Computed values

When AuCuZn2 (Pmmn) is calculated with r2SCAN meta-GGA, the density of states within about 0.2 eV of the Fermi level is 0.261 states/eV per atom.

We ran PET-OMat-S (machine-learned potential) on TiCu2Al (P63/mmc) (+0.75% biaxial strain in the (0001) plane) and found that its volume is 14 Å³/atom. As measured, unstrained TiCu2Al (Fm-3m) has a volume of 13.66 Å³/atom (diffraction).

When Pb2O3 (P21/c) is calculated with MACE-MPA-0 (machine-learned potential), the volume is 16 Å³/atom. Experimentally, Pb2O3 (P21/c) has a volume of 15.28 Å³/atom (diffraction).

When orthorhombic-I HfO2 (Pbca) is calculated with M11, the calculated band gap is 11.9 eV. Experimentally, HfO2 (phase not stated) has a band gap of 5.8 eV (approximate).

When Cd2SnGeAs2Sb2 (P1, triclinic) is calculated with DFT (PBEsol), the volume is 29 Å³/atom.

We ran HSE06 hybrid DFT on IrGa4Al (I4/mcm, tetragonal) (biaxially strained by -3.6% in the (001) plane) and found that its volume is 16 Å³/atom.

When Ti2IrAl5 (C2/m, monoclinic) is calculated with DFT (PBEsol), the formation energy is -0.4 eV/atom.

We ran r2SCAN+D3(BJ) on CaPbTeO6 (P312, trigonal) and found that its hole mass (harmonic mean over directions) is 4.157 m_e.